DFT results

MACE-MPA-0 (machine-learned potential) gives rock-salt lithium hydride (-1% biaxial strain in the (001) plane) an average volume per atom of 8 Å³/atom. As measured, unstrained LiH (Fm-3m) has a volume of 8.16 Å³/atom (diffraction).

DFT-PBEsol predicts that La2Zr2O7 (Fd-3m) (-1% uniaxial strain along [111]) (remark: doubtful) has a hole effective mass (harmonic mean over directions) of 0.801 m₀.